Sc2Ni2In intermetallic (space group P4/mbm), (111) surface, without spin polarization by r2SCAN+rVV10 → surface energy γ 1.70 J/m²
In4Se3S (space group Cm), temperature: 300 by r2SCAN+rVV10 → phonon thermal conductivity along the c axis at 300 K from r2SCAN Boltzmann transport calculations 9.24 W/(m K)
copper magnesium aluminum selenide CuMg2AlSe4 (space group I-4), carriers: holes by a thermal average over PBEsol's bands (fitted to HSE06's, with spin-orbit coupling) → conductivity effective mass of holes from the HSE06 band structure 1.378 m0
Sc3Ga5O12 (space group Pm) by HSE06 → calculated electronic band gap 4.87 eV
Pa2MgIr2 intermetallic (space group P4/mbm) by r2SCAN → formation energy from the elements -0.77 eV per atom
Bi2OSe2 (space group C2/m) by strained cells' stresses (r2SCAN+rVV10) → longitudinal (P-wave) modulus fed into AMSET 52 GPa
Ru3IrO8 (space group Immm) by r2SCAN+DMFT at 600 K (remark: with mostly assumed scattering) → paramagnetic DMFT electronic thermal conductivity at 600 K 19.6 W/(m K)
hexagonal barium titanium oxide (space group P63/mmc) by DD-RSH-CAM with spin-orbit coupling → calculated excess of the smallest direct bandgap over the fundamental bandgap at the DD-RSH-CAM level 0.00 eV
MgAl2S4 (space group R-3m) by HSE06+D3 → calculated direct band gap 3.36 eV, crystal density 2.48 g/cc, ΔE vs. competing phases 60 meV atom⁻¹ [measured: MgAl2S4 (Pnma): optical gap 4.33 eV (at 13 K, by optical absorption, on a single crystal)]
magnesium tin oxide Mg2Sn3O8 (space group P4332) by G0W0 from r2SCAN (with r2SCAN's spin-orbit coupling added) → minimum vertical band gap from one-shot GW with spin-orbit coupling 5.01 eV, lowest direct bandgap relative to the fundamental bandgap (one-shot GW with spin-orbit interaction) 0.00 eV
LuP3O9 (lutetium metaphosphate) (space group Cc) by r2SCAN → V/N 14.3 A^3/atom [measured: LuP3O9 (R-3): volume 14.67 Å³/atom (100 K, diffraction)]
nickel cobalt oxide Ni4CoO8 (space group C2/m) by r2SCAN+U → elastic shear modulus 72 GPa, elastic modulus (E) 182 GPa
yttrium scandium mercury oxide Y2Sc2Hg2O (space group I4/mmm) by HSE06 → phonon mean-free-path at a normalised accumulated thermal conductivity of 0.5 at 300 K (Peierls–Boltzmann equation, HSE06) 49.1 nm, 4ph share of the total scattering rate of heat-carrying phonons at 300 K (HSE06 phonon BTE) 6.1 %
manganese metasilicate clinopyroxene by Boltzmann equation in r2SCAN+U → off-diagonal share of the phonon thermal conductivity at 300 K in an r2SCAN+U BTE calculation 18.00 %, average frequency-normalised phonon broadening at 300 K from r2SCAN+U Boltzmann transport calculations 2.40 %
In3AsS3 (space group Cm) by G0W0 with spin-orbit coupling → calculated electronic band gap 1.50 eV
Sc3GeN2 (space group P63/mmc) by linear response in r2SCAN → λ_e-ph 0.41
Ca2ScSbO6 (space group P21/c) by G0W0 with spin-orbit coupling → calculated electronic band gap 6.69 eV
cubic pyrochlore scandium pyrogermanate(110) by r2SCAN (remark: may be polar) → surface energy γ 1.71 J/m²
Sc4Te4Se (space group I4/m) by r2SCAN+rVV10 → crystal density 5.42 g/cc, ΔE vs. competing phases 52 meV atom⁻¹, cohesive energy E_c 4.79 eV per atom, density of states at the Fermi level 0.57 per eV per atom
pyrite-type CdSe2, temperature: 600, carriers: electrons, doping: 19 by r2SCAN → thermoelectric power factor (PF) anisotropy ratio, best/worst axis, with electron doping optimised for the best axis (AMSET, T = 600 K) 1.0, ZT at optimal n-type doping (T = 600 K, assumed κ_L) 0.65, conduction-band deformation potential 2.5 eV, AMSET input high-frequency relative permittivity 8.9
barium tin oxide Ba3Sn2O7 (space group I4/mmm) by Boltzmann equation in r2SCAN → proportion of κ_L due to wave-like phonon tunnelling at 300 K (Boltzmann equation, r2SCAN) 5.46 %, lattice thermal conductivity anisotropy ratio κ_max/κ_min at 300 K (BTE, r2SCAN) 1.87, lowest principal lattice thermal conductivity at 300 K from the phonon Boltzmann equation with r2SCAN force constants 3.35 W/(m K), average frequency-normalised phonon linewidth at 300 K (Boltzmann transport, r2SCAN) 2.36 %, direction-averaged lattice contribution to the thermal conductivity at 300 K from Boltzmann transport theory at the r2SCAN level 5.29 W/(m K)
barium iron oxide Ba8Fe8O21 (space group P1) by r2SCAN+U → largest local moment 3.88 μ_B, J_s 0.00 T, lowest energy among non-FM spin configurations, referenced to FM -152 meV per magnetic atom
Cu2O (dicopper oxide) (space group Pn-3m) by HSE06 → calculated direct band gap 2.03 eV [measured: band gap 2.2 eV (cuprite)]
barium lanthanum oxide Ba3La4O9 (space group R3) by MPB, on r2SCAN with the gap of HSE06 → min. pitch of two adjacent waveguides operating at 532 nm 1012 nm
magnesium zinc selenide Mg3ZnSe4 (space group P-43m), temperature: 900, bands: hse06, doping: 19 by Boltzmann transport at a constant relaxation time (r2SCAN's bands fitted to HSE06's, with spin-orbit coupling) → n-type Seebeck coefficient S (10¹⁹ cm⁻³, 900 K, CRTA) -236 μV/K, electron conductivity effective mass at 900 K and a carrier concentration of 10¹⁹ cm⁻³ 0.22 m0, electron Fermi-surface complexity factor (carrier density 10¹⁹ cm⁻³, T = 900 K) 0.9, (S²σ)_max for electron doping (CRTA, τ = 10 fs, T = 900 K) 8.7 μW/(cm K²), best-axis power factor S²σ at optimal electron doping at 900 K for a relaxation time of 10 fs 8.7 μW/(cm K²), peak σS² along the most favorable axis relative to σS² along the least favorable axis at equal n-type doping (900 K) 1.0
HfNb2Mo (space group Fm-3m) by r2SCAN, intrinsic part, bands filled at 300 K → spin Hall conductivity (r2SCAN) -95 ħ/e S/cm, collinear spin Hall conductivity from r2SCAN with spins parallel to the spin current 0 ħ/e S/cm
BaB2Se6 (space group Cmce) by r2SCAN+rVV10 → B_0 31 GPa
SnSi2O6 (space group C2/c) by r2SCAN → elastic shear modulus 56 GPa, elastic modulus (E) 140 GPa
anti-PbCl2-type caesium selenide(011) by r2SCAN+rVV10 → surface energy γ 0.28 J/m²
ZrTeS (space group P3m1) by rev-vdW-DF2 → V/N 26.3 A^3/atom
platinum telluride Pt3Te2 (space group R32), (10-10) surface by r2SCAN → work function 4.86 eV
lithium palladium germanide Li2PdGe (space group F-43m) by PBEsol → crystal density 5.97 g/cc, ΔE vs. competing phases -13 meV atom⁻¹, density of states at the Fermi level 0.34 per eV per atom